Computed values

When WO3 [I23] is calculated with r2SCAN+D4, the volume is 13 Å³ per atom. As measured, WO3 (P21/c) has a volume of 13.22 Å³/atom (diffraction).
We ran r²SCAN on RbCrCl<sub>3</sub> [C2/c] and found that its volume is 27 Å³ per atom.
We ran r²SCAN on MgFeInS<sub>4</sub> [Imma] and found that its volume is 21 Å³ per atom.
When KAlP<sub>2</sub>S<sub>6</sub> [P312] is calculated with r²SCAN, the volume is 25 Å³ per atom.
We ran r2SCAN+rVV10 on Cs<sub>2</sub>CaBr<sub>4</sub> [I4/mmm] (non-spin-polarized) and found that its volume is 40 Å³ per atom.
When VOF<sub>2</sub> [Fdd2] is calculated with PBE, the volume is 17 Å³ per atom.
When Li<sub>5</sub>SiN<sub>3</sub> [C222<sub>1</sub>] is calculated with r²SCAN, the volume is 9 Å³ per atom.
We ran r²SCAN on Hf<sub>2</sub>Al<sub>3</sub> [Fdd2] and found that its volume is 18 Å³ per atom.
We ran r2SCAN+U on MgSeO<sub>3</sub>·H<sub>2</sub>O [P1] and found that its volume is 12 Å³ per atom.
When BaPdSbF [P4/nmm] is calculated with r²SCAN, the volume is 24 Å³ per atom.
We ran r2SCAN+U on FeF<sub>3</sub> [Imma] and found that its volume is 13 Å³ per atom. Experiment gives FeF3 (R-3c) a volume of 12.98 Å³/atom (diffraction).
We ran HSEsol on Na<sub>2</sub>GeN<sub>2</sub> [Ibam] and found that its volume is 13 Å³ per atom.
When CaU2N4 [P4/mmm] is calculated with r²SCAN, the volume is 15 Å³ per atom.
When Lu<sub>2</sub>Cr<sub>3</sub>O<sub>12</sub> [P1] is calculated with r2SCAN+U, the volume is 17 Å³ per atom.
When RbLi2YF6 [Pmma] is calculated with r²SCAN, the volume is 13 Å³ per atom.
When CeRu2B2 [Fddd] is calculated with PBE, the volume is 15 Å³ per atom. Experiment gives CeRu2B2 (F222) a volume of 14.73 Å³/atom (diffraction).